Hf$_{3}$S$_{5}$Se (Cm), +2.25% shear strain between [010] and [100]
functional: HSE06+D3
computed E$_{g}$^dir: 1.898 eV
hole effective mass (harmonic mean over directions): 0.343 m_0
elastic strain energy: 0.670 meV per atom
τ: 0.407 GPa
experiment: unstrained Hf3S5Se (alloy, P-3m1): band gap 1.73 eV (300 K, optical absorption edge)